## zincblende aluminum arsenide, under 1.5 GPa
GFN1-xTB (tight binding) results
volume per atom: 21 A^3/atom
measured: AlAs (F-43m) at ambient pressure: volume 22.67 Å³/atom (diffraction)